Computed values

- KNaTa2O6 [P4/mmm], Cl substituting for O (4-fold site), 1 in 24: DFT-PBEsol lattice constant c 7.874 Å, mean distance from the doped site to its 2 nearest neighbours 2.394 Å, change in volume per atom 2.080 %
- B1 CdO, neutral cadmium vacancy defect, 32-site supercell, μ_Cd at the Cd-rich limit: DFT-PBE (remark: doubtful) formation energy 3.68 eV
- ordered Si0.125Ge0.875 [Amm2], neutral silicon antisite on the germanium site (site 2 of 5), 32-atom supercell: DFT-PBE mean outward shift of the defect site's first shell of neighbours -0.043 Å, largest shift of a host atom 0.046 Å
- NbS2Cl2 [C2/m], 2D slab, 2-layer-thick film: PBE+D3(BJ) ionization potential 5.54 eV
- ordered Ga0.5Al0.5N [P3m1], neutral aluminum antisite on the gallium site, +0.5% biaxial (0001) strain, 36-atom supercell, elemental reference states: SevenNet-l3i5 (machine-learned potential) formation energy -1.90 eV
- MnFe3(11-20) [P-6m2], t_film = 6.1 Å: DFT-PBEsol (remark: doubtful) mean distance to the nearest neighbour 2.310 Å, distance between the film's outermost nuclei 4.703 Å, shortest distance between two atoms 2.289 Å
- TaSi2 [P3112], molybdenum substitutional on tantalum, site fraction 1/9: DFT-PBE density of states within about 0.4 eV of the Fermi level 0.300 states/eV per atom
- Fe2AsI [P-6m2], (11-20) surface, 3.7 Å film: DFT-PBEsol net magnetic moment 1.22 μB per atom
- TaMoN2(11-20) [P63/mmc], t_film = 5.8 Å: PET-OMat-S (machine-learned potential) surface energy 2.13 J/m²
- ordered InP0.5Sb0.5 [R3m]: DFT-PBE density of states within about 0.2 eV of the Fermi level 0.041 states/eV per atom
- Cs2PbCdBr6 [P4/mmm]: PET-OMat-S (machine-learned potential) shear modulus (Hill average) 8.42 GPa, Young's modulus (Hill average) 22.29 GPa, elastic constant C11 33.30 GPa, elastic constant C12 21.14 GPa, elastic constant C13 9.90 GPa, elastic constant C33 40.90 GPa
- Cu2Ni3Sn2 [C2/m]: MACE-MPA-0 (machine-learned potential) shear modulus (Hill average) 17.82 GPa, Young's modulus (Hill average) 49.97 GPa, Poisson's ratio (Hill average) 0.402, longitudinal speed of sound in a polycrystal 3.713 km/s, transverse speed of sound in a polycrystal 1.502 km/s, elastic Debye temperature 200.0 K
- CuAlTe2 [I-42d], Hg substituting for Al, 1 in 8: DFT-PBE calculated widest gap near the Fermi level 0.861 eV, calculated gap between filled and empty levels 0.000 eV [measured: undoped CuAlTe2 (chalcopyrite, I-42d): band gap 2.06 eV (300 K)]
- monoclinic MoTe2, 2D slab, layer number N = 1: r2SCAN+rVV10 work function 4.58 eV [measured: MoTe2 (1T' (monoclinic), P21/m): work function 4.5 eV (film, UPS)]
- Ag2GeS3 [Cmc21]: HSE06@PBE calculated band gap 1.58 eV [measured: optical gap 2.04 eV (extrapolated as for an indirect gap, at an unstated temperature, by diffuse reflectance, on a polycrystalline sample)]
- SrSnO2 [P21/c]: SevenNet-l3i5+D3(BJ) (machine-learned potential) formation energy -2.12 eV per atom
- α-CsCl [Pm-3m], neutral Cs vacancy, 32-atom cell, Cl-rich: SevenNet-l3i5 (machine-learned potential) formation energy -0.68 eV
- YAgGe [P31m], gallium substitutional on germanium (next to 3 Ag and 6 Y), site fraction 1/9: DFT-PBE density of states within about 0.4 eV of the Fermi level 0.244 states/eV per atom
- SnSi5C6 [P3m1], neutral hydrogen in an interstitial position, 48-atom supercell: DFT-PBEsol largest shift of a host atom 0.179 Å
- MnVO4 [Cmmm]: SevenNet-l3i5 (machine-learned potential) bulk modulus 208 GPa
- TaNb2V3N6 [Amm2]: DFT (r2SCAN) mean distance from V to its 6 nearest neighbours 2.121 Å
- ordered W0.5Mo0.5Te2 [P-6m2], arsenic substitutional on tellurium (next to 3 W), site fraction 1/16: r2SCAN+rVV10 substitution energy 0.64 eV
- NiCuAl3(11-20) [P3m1], t_film = 6.1 Å: SevenNet-l3i5 (machine-learned potential) surface energy 1.34 J/m²
- LaB6(111) [Pm-3m], t_film = 11.9 Å: DFT-PBE work function 4.08 eV [measured: work function 2.8 eV (single crystal, (111) face, 300 K, field-emission retarding potential)]